- YSc₃In₂N₆ (space group P3m1), +3% isotropic strain within the (10-10) plane: DFT-r2SCAN E_strained − E_unstrained 26.89 meV per atom, mean in-plane stress σ∥ (positive = tensile) 10.99 GPa
- CaPbCdO₂Br₂ (space group Cm): DFT-PBEsol (remark: without LO-TO splitting) highest optical phonon frequency at Γ 506 cm^-1
- ScAlN₂ (space group P4/mmm), under 6 GPa: DFT-HSE06 calculated Eg (direct) 1.766 eV
- SrAu₅ (space group P6/mmm): SCAN V/N 20.8 Å^3/atom; vs experiment: volume = 21.10 Å³/atom (diffraction)
- 2H-YCuO₂ (space group P6₃/mmc), under +1.2% shear between [11-20] and [1-100]: DFT-PBEsol frequency of the lowest Γ-point optical mode (negative values denote imaginary frequencies) 37.46 cm^-1, mean clamped-ion dielectric constant 5.066, long-wavelength refractive index n∞ averaged over polarisation directions 2.251
- CrRh₃ (space group Pm-3m): DFT-r2SCAN V/N 13.6 Å^3/atom
- Cd₂HgZnSe₃S (space group Pmm2): MACE-MPA-0 (machine-learned potential) VRH shear modulus G 15.27 GPa, Young's modulus E in the Hill approximation 41.04 GPa, Γ-point frequency of the computational cell's topmost phonon branch 240.9 cm^-1, excess enthalpy over a mechanical mixture of Pmm2 Cd₂HgZnSe₄ and Pmm2 Cd₂HgZnS₄ 4.820 meV per atom, Poisson's ratio (Hill) 0.344, isotropic aggregate VP 3.345 km s⁻¹
- Na₂SnF₆ (space group P-31m): rMS-RPBEl V/N 15.0 Å^3/atom
- BaPdZn₂Si (space group I4mm), under +3% shear between [110] and [001]: DFT-HSE06 N(E) within ~0.2 eV of EF 0.382 states/eV per atom, E_strained − E_unstrained 1.790 meV per atom, shear stress σs 0.960 GPa
- Sr₂BaPbS₄ (space group P2/m): DFT (LDA) me* 0.43 mₑ
- AlPSiSe (space group P3m1): rev-vdW-DF2 E_form -0.43 eV per atom
- metacinnabar (HgS), +1% isotropic strain within the (001) plane: DFT-r2SCAN E_strained − E_unstrained 0.557 meV per atom, mean in-plane stress σ∥ (positive = tensile) 0.358 GPa